Calculated properties

GLLB-SC gives GaN (gallium(III) nitride) a calculated minimum direct band gap of 3.227 eV. Experiment gives it a band gap of 3.39 eV (bulk).

PBEsol+D3(BJ) gives InKSe2 (space group I-42d) a calculated minimum direct band gap of 1.357 eV. Experiment gives InKSe2 (C2/c) a band gap of 2.71 eV (film, UV/visible spectroscopy).

HSE03 predicts that K2GeF6 (potassium fluorogermanate) (space group P-3m1) has a calculated minimum direct band gap of 8.418 eV.

GGA-PBE gives Li2NbO6Sb (space group R3) a calculated minimum direct band gap of 2.671 eV.

PBEsol+D3 predicts that KLaTe2 (space group R-3m) (-3% uniaxial strain along [1-100]) has a calculated minimum direct band gap of 1.858 eV.

HSE06@PBE predicts that ordered Sn0.5Ge0.5InO3 (space group R3) has a calculated minimum direct band gap of 2.555 eV.

HSE06@PBE predicts that Na6OS5 (space group P31m) has a calculated minimum direct band gap of 2.511 eV.

WC predicts that C6Si5Zr (space group P3m1) has a calculated minimum direct band gap of 0.899 eV.

HSE06@PBE gives NbO5Ta (space group Cmcm) (at 8 GPa) a calculated minimum direct band gap of 4.439 eV.

HSE03 gives KLaO6TiZr (space group I-4) (+1.5% biaxial strain in the (001) plane) a calculated minimum direct band gap of 3.722 eV.

PBE0 gives MgCdZn2S4 (space group Pm) (on the lattice of MgCdZn2Se4) a calculated minimum direct band gap of 3.142 eV.

GGA-PBEsol predicts that stannite-type copper zinc tin sulfide (remark: doubtful: the gap is so narrow that the bands may be crossed or inverted) has a calculated minimum direct band gap of 0.022 eV.

GW (G0W0 from PBE) predicts that HfO8SiTiZr (space group I-4m2) (+1% biaxial strain in the (110) plane) has a calculated minimum direct band gap of 5.761 eV.

PBE+D3(BJ) gives ordered HfS1.5Se0.5 (space group P3m1) a calculated minimum direct band gap of 1.312 eV.

r2SCAN+rVV10 gives OS3Zn4 (space group P3m1) a calculated minimum direct band gap of 1.222 eV.

PBE+D3(BJ) gives AgAuBr2 (space group P3m1) a calculated minimum direct band gap of 0.302 eV.

GGA-PBEsol gives an atomically thin sheet of GeSSb2Te3 a calculated minimum direct band gap of 0.484 eV.

B3LYP gives thenardite (sodium sulphate) (space group Fddd) a calculated minimum direct band gap of 7.303 eV.

AM05 predicts that GeO2 (germania) (space group I4_1/amd) has a calculated minimum direct band gap of 2.820 eV. In experiments on GeO2 (rutile, P42/mnm), the band gap is 4.68 eV (10 K, optical absorption).

PBE+D3 predicts that kappa-aluminum oxide has a calculated minimum direct band gap of 4.864 eV. As measured, Al2O3 (α, R-3c) has a band gap of 8.7 eV (single crystal).

PBE+D3(BJ) gives ordered GaP0.2As0.8 (space group I-4) a calculated minimum direct band gap of 0.471 eV. Measurements on GaP0.2As0.8 (alloy, F-43m) find a band gap of 1.67 eV (polycrystal, 1e+17 carriers per cm³, 300 K, direct, electroreflectance).

optB88-vdW predicts that ordered In0.5Al0.5As0.5P0.5 (space group P3m1) has a calculated minimum direct band gap of 0.492 eV.

GLLB-SC predicts that ordered Mo0.5W0.5S0.5Se1.5 (space group P3m1) has a calculated minimum direct band gap of 1.231 eV.

GW (G0W0 from PBE) gives InGaAlP3 (space group Imm2) (+2% biaxial strain in the (001) plane) a calculated minimum direct band gap of 1.953 eV.

GGA-PBEsol gives rocksalt strontium sulphide (+1.2% biaxial strain in the (110) plane) a calculated minimum direct band gap of 2.769 eV. As measured, unstrained SrS (NaCl structure, Fm-3m) has a smallest direct gap of 4.83 eV (2 K, at X).

B3LYP gives ordered Si0.5Ge0.5 (space group Pmm2) (+3% biaxial strain in the (001) plane) (remark: doubtful: the step to a band edge, which was taken from another method's bands, may not hold here) a calculated minimum direct band gap of 1.390 eV.

PBE0 gives Ba2SnTiO6 (space group P4/mmm) a calculated minimum direct band gap of 4.271 eV.

r²SCAN predicts that RbKCl2 (space group P4/mmm) (+1.5% uniaxial strain along [100], other dimensions held) has a calculated minimum direct band gap of 5.563 eV.

GGA-PBEsol gives BeS4Zn3 (space group P3m1) (+1% biaxial strain in the (11-20) plane) a calculated minimum direct band gap of 2.435 eV.

GW (G0W0 from PBE) predicts that MgO3Zn2 (space group P3m1) has a calculated minimum direct band gap of 2.939 eV. In experiments on MgO3Zn2 (alloy, P63mc), the band gap is 3.99 eV (film, optical transmission).

r2SCAN+rVV10 predicts that NaLaW2O8 (space group I-4) (+3% uniaxial strain along [001]) has a calculated minimum direct band gap of 4.524 eV. Measurements on unstrained NaLaW2O8 (I41/a) find an optical gap of 4.07 eV (powder, UV absorption spectroscopy).

HSE06@PBE predicts that Cd3ZnS4 (space group P-43m) has a calculated minimum direct band gap of 2.148 eV.